Within DFT-r2SCAN, WTh3N6 [R-3m, No. 166] is found to have a formation energy of -1.01 eV/atom. rock-salt ScP [Fm-3m] was studied in DFT-r2SCAN, where its formation energy equals -1.69 eV/atom. Experiment gives it a formation enthalpy of -1.78 eV/atom (298 K, Knudsen effusion at 1767-2209 K). NiGd2 [R-3m, No. 166] was studied in DFT-r2SCAN, where its formation energy equals -0.10 eV/atom. NiEuGe2 [Cmcm, No. 63] was studied in DFT-r2SCAN, where its formation energy equals -0.66 eV/atom. Within r2SCAN+rVV10, HfMgN2 [R-3m, No. 166] is found to have a formation energy of -1.73 eV/atom. Within DFT-r2SCAN, TiAs [P63/mmc] is found to have a formation energy of -1.06 eV/atom. Within DFT-r2SCAN, Au2Th2Ba [I4/mmm, No. 139] is found to have a formation energy of -0.60 eV/atom. Within r2SCAN+D4, GaScS3 [P-3m1, No. 164] is found to have a formation energy of -1.48 eV/atom. PdThTe [P4/nmm] was studied in r2SCAN+rVV10, where its formation energy equals -1.09 eV/atom. Nb2Sn5 [P-1] was studied in DFT-r2SCAN, where its formation energy equals -0.04 eV/atom. Within DFT-r2SCAN, W2BS2 [P63/mmc, No. 194] is found to have a formation energy of -0.48 eV/atom. Within DFT-PBE, SnAuBa [Pnma, No. 62] is found to have a formation energy of -0.70 eV/atom. Within DFT-r2SCAN, Sr2ScSn2 [Cmcm] is found to have a formation energy of -0.73 eV/atom. Co2Si-type Ni2Ge was studied in DFT-r2SCAN, where its formation energy equals -0.26 eV/atom. Experiment gives Ni2Ge (Pnma) a formation enthalpy of -26.3 kcal/mol (298 K). Within DFT-r2SCAN, Na9N3Cl8 [C2/m, No. 12] is found to have a formation energy of -1.67 eV/atom. Co2Y2I [P-6m2, No. 187] was studied in DFT-r2SCAN, where its formation energy equals -0.59 eV/atom.